Calculated properties

Within LAK, SrTiF6 (strontium fluorotitanate) [Fm-3m] (at the lattice parameters of SrSnF6) is found to have a computed E_g^dir of 5.471 eV.

Within r2SCAN meta-GGA, rocksalt sodium fluoride [Fm-3m] (-1.5% (111) biaxial strain) is found to have a computed E_g^dir of 7.456 eV. Experiment gives unstrained NaF (Fm-3m) a band gap of 11.0 eV.

ordered CsMg0.5Cd0.5Br3 [Fm-3m] was studied in DFT (PBEsol), where its computed E_g^dir equals 1.556 eV.

Ta2O5 (tantalum(V) oxide) [Fdd2] (at the lattice parameters of V2O5) was studied in r2SCAN meta-GGA, where its computed E_g^dir equals 2.927 eV. When unstrained Ta2O5 (Amm2) is measured, the band gap is 4.0 eV (powder, diffuse reflectance).

ordered Sn0.125Si0.875 [Pm] (at the lattice parameters of GeSi7) was studied in HSE06 hybrid DFT, where its computed E_g^dir equals 0.399 eV.

YAl3O6 [R3] ([0001] axis strained by +2.25%, remaining dimensions unchanged) was studied in SCAN+rVV10, where its computed E_g^dir equals 5.934 eV.

MgCN2 [R-3m] (+0.75% biaxial strain in the (0001) plane) was studied in HSE12, where its computed E_g^dir equals 6.206 eV.

ScGaAlN3 [I4mm] (4 GPa) was studied in WC, where its computed E_g^dir equals 0.707 eV.

Bi3AsSe6 [R3m] was studied in HSEsol, where its computed E_g^dir equals 0.492 eV.

Al3PAs2 [I-4m2] was studied in DFT-LDA, where its computed E_g^dir equals 1.698 eV.

Al3NO3 [R-3m] was studied in HSE06 hybrid DFT, where its computed E_g^dir equals 5.856 eV.

Within HSE06 hybrid DFT, MgCdSnS3 [P3m1] (at the lattice parameters of MgPbSnS3) is found to have a computed E_g^dir of 1.785 eV.

orthorhombic sodium fluoborate (1.5 GPa) was studied in HSE06 hybrid DFT, where its computed E_g^dir equals 10.78 eV.

Within r2SCAN meta-GGA, ZnInAlO4 [Imma] is found to have a computed E_g^dir of 2.798 eV.

Within HSE06 hybrid DFT, MgPbSn2Te4 [P2/m] ((001) in-plane biaxial strain of +4.5%, no out-of-plane cell relaxation) is found to have a computed E_g^dir of 0.868 eV, a ΔE vs. the undeformed cell of 36.12 meV per atom and a ⟨σ_∥⟩ (tension positive) of 3.736 GPa.

YSc3GaN5 [R3m] was studied in HSE06 hybrid DFT, where its computed E_g^dir equals 2.311 eV.

Sc4GaAlN6 [Amm2] (on the lattice of Sc4InAlN6) was studied in HSE06 hybrid DFT, where its computed E_g^dir equals 1.796 eV.

Within vdW-DF3-opt2, MgZn4SeTe4 [Imm2] is found to have a computed E_g^dir of 1.216 eV.

ordered Al0.5Ga0.5SbO4 [P2] (+0.5% (001) biaxial strain) was studied in DD-r2SCANH, where its computed E_g^dir equals 4.875 eV.

Within RS-DDH, ordered Hf0.75Ti0.25O2 [C2/m] (-2.4% (001) biaxial strain) is found to have a computed E_g^dir of 4.683 eV.

Within M08-HX, Be2Al2Si2P5N [P1] is found to have a computed E_g^dir of 4.246 eV.

Within HSE06 hybrid DFT, NaBaLaCl6 [P3] (at the lattice parameters of NaBaLaBr6) is found to have a computed E_g^dir of 6.033 eV.

Rb2AuCuSe2 [C2/m] was studied in B1WC, where its computed E_g^dir equals 2.522 eV.

Within WC, AlB4N5 [R3m] (5 GPa) is found to have a computed E_g^dir of 3.950 eV.